| formula | space group | case | functional | remark | result | lab value |
|---|---|---|---|---|---|---|
| orthorhombic Sb₂Se₃ | No. 62 | uniaxial [001] strain of -3% | HSE06@PBE | - | calculated energy gap 1.1 eV | unstrained Sb2Se3 (orthorhombic, Pnma): band gap = 1.2 eV |
| trigonal HfTe₂ | No. 164 | - | PBE+D3(BJ) | - | elastic stiffness coefficient c13 13.93 GPa; elastic stiffness coefficient c33 55.38 GPa; elastic stiffness coefficient c44 22.60 GPa; Poisson's ratio from the Hill-averaged bulk and shear moduli 0.188 | - |
| hexagonal BaAlBO₃F₂ | No. 190 | - | r2SCAN+D4 | doubtful: the differences between the cells may be largely numerical noise or rounding | electron band mass 0.46 mₑ | - |
| monoclinic Ag₂PbO₂ | No. 15 | uniaxial [100] strain of -1% | DFT (PBE) | - | average volume per atom 19 A^3/atom | unstrained Ag2PbO2 (C2/c): volume = 17.30 Å³/atom (diffraction) |
| orthorhombic CrTi₂TaC₄ | No. 65 | uniaxial [001] strain of -1% | MACE-MPA-0 (machine-learned potential) | - | average volume per atom 10 A^3/atom | - |
| eta-carbide W₄Co₂C | - | - | DFT (PBE) | - | enthalpy of formation -0.1 eV/atom | - |
| Y2Ag2Mn3O10 | I4/mmm | - | r2SCAN meta-GGA | - | largest on-site spin moment 2.860 μ_B | - |
| tetragonal Ge₂SeTe | No. 123 | under 2 GPa pressure | LAK | - | average volume per atom 25 A^3/atom | - |
| rhombohedral NaVO₂ | No. 166 | (001)-plane biaxial strain: +1.5% | PBE+U | not the ground state | largest on-site spin moment 1.763 μ_B | unstrained NaVO2 (C2/m): ordered moment = 0.98 μB (powder, for V) |
| orthorhombic La₅Fe₂Al₃ | No. 63 | - | DFT (PBE) | - | magnetization M 0.2 μB per atom | - |
| rhombohedral Li₂TaNbO₆ | No. 146 | R3 site ordering, fraction of unlike pairs = 40% | HSE06@PBE | - | calculated energy gap 4.3 eV | - |
| tetragonal Na₂Zn₂CSe | No. 99 | uniaxial [110] strain of +3% | DFT (PBEsol) | - | length of lattice vector a 3.876 Å; c lattice constant 7.102 Å; ρ 4.170 g/cm³; average nearest-neighbor distance ⟨dNN⟩ 2.440 Å; d_min(Se–first shell) 2.773 Å; maximum distance from Se to its first-shell neighbors 2.880 Å | - |
| TiAl3-type Pd₃In | No. 139 | initially I4/mmm, polymorph 2 | r2SCAN meta-GGA | - | calculated energy gap 0.0 eV | - |
| orthorhombic Co₂Ni₃Si₁₀ | No. 71 | uniaxial [100] strain of -1.5% | r2SCAN meta-GGA | - | length of lattice vector a 3.714 Å; b 5.389 Å; c lattice constant 18.86 Å; ρ 5.057 g/cm³; average nearest-neighbor distance ⟨dNN⟩ 2.293 Å; d_min(Co–first shell) 2.284 Å | - |
| tetragonal TaTiN₂ | No. 123 | (001)-plane biaxial strain: +1.6% | r2SCAN meta-GGA | doubtful | strain-induced change in total energy 11.95 meV atom⁻¹ | - |
| monoclinic Ga₅AlP₄As₂ | No. 8 | - | PBE+D3(BJ) | - | calculated energy gap 1.4 eV | - |